First-principles data

niggliite (PtSn) | r2SCAN | volume 20 Å³ per atom; vs lab value: volume 19.78 Å³/atom (diffraction)
LiSb3O8 [P2] | LDA | volume 11 Å³ per atom; vs lab value: LiSb3O8 (P21/c): volume 11.20 Å³/atom (diffraction)
trigonal HgB2O3F2 [P31m] | r2SCAN+rVV10 | volume 9 Å³ per atom
orthorhombic TaV2Al3B3 [Cmcm] | PBE | volume 12 Å³ per atom